Within MACE-MPA-0 (a learned potential that was trained on PBE), at its own relaxed structure and not DFT's, HgF₂ (space group Fm-3m, cubic) is found to have a formation energy per atom of -1.40 eV/atom. As measured, it has a formation enthalpy of -405 kJ/mol (298 K).
KB₆ (space group Pm-3m, cubic) was studied in HSE06+D3, where its formation energy per atom equals -0.01 eV/atom.
Mg₄Nb₂O₉ (space group P-3c1, trigonal) was studied in revPBE, where its formation energy per atom equals -2.58 eV/atom. In experiments on it, the formation enthalpy is -4424 kJ/mol (powder, DSC heat of reaction of MgO with Nb2O5).
Within DFT-PBE, tetragonal NaBH₄ (space group P4₂/nmc, tetragonal) is found to have a formation energy per atom of -0.33 eV/atom. Experimentally, NaBH4 (Fm-3m) has a formation enthalpy of -188.6 kJ/mol (298 K).